At the LDA level, MnFeCo6 (space group #123) shows a total magnetic moment per atom of 0.56 μB/atom.
According to PBEsol, PtNi3 (space group #47) has a total magnetic moment per atom of 0.58 μB/atom. When Ni0.75Pt0.25 (alloy) is measured, the saturation moment per atom is 0.44 μB.
According to SCAN, LaBiFe2O6 (space group #155) (at 5 GPa) has a total magnetic moment per atom of 0.80 μB/atom.
According to r2SCAN, manganite (HMnO2) (+2.25% shear strain between [100] and [010]) has a total magnetic moment per atom of 0.00 μB/atom.
According to PBE+U, GdZnTl (space group #194) has a total magnetic moment per atom of 2.49 μB/atom.
At the LDA level, HfCrC (space group #156) (on the lattice of HfMoC) shows a total magnetic moment per atom of 0.22 μB/atom.
At the PBE level, CoZn2O3 (space group #36) (spins ferromagnetic) shows a total magnetic moment per atom of 0.50 μB/atom.
At the optB88-vdW level, Cu2CoSiS4 (space group #121) (+0.8% biaxial strain in the (001) plane) shows a total magnetic moment per atom of 0.00 μB/atom.
At the PBE+U level, Na3Ni2F7 (space group #139) shows a total magnetic moment per atom of 0.00 μB/atom.
According to PBE, MnCo2Ge (space group Fm-3m) has a total magnetic moment per atom of 1.25 μB/atom. In experiments on it, the saturation moment per atom is 1.27 μB (low temperature compared to Tc, SQUID magnetometry).
At the PBE level, θ-Fe3C (-1% uniaxial strain along [001]) shows a total magnetic moment per atom of 1.40 μB/atom. In experiments on unstrained Fe3C (cementite, Pnma), the saturation moment per atom is 1.2 μB (291 K, average per Fe atom at 18 C).
At the PBEsol level, Cu2Sb-type MnAlGe (space group P4/nmm) (-3% uniaxial strain along [001], other dimensions held) shows a total magnetic moment per atom of 0.55 μB/atom. Measurements on MnAlGe (P4/nmm) find a net moment of 0.567 μB/atom (extrapolated to 0 K, by magnetisation measurements, on a single crystal).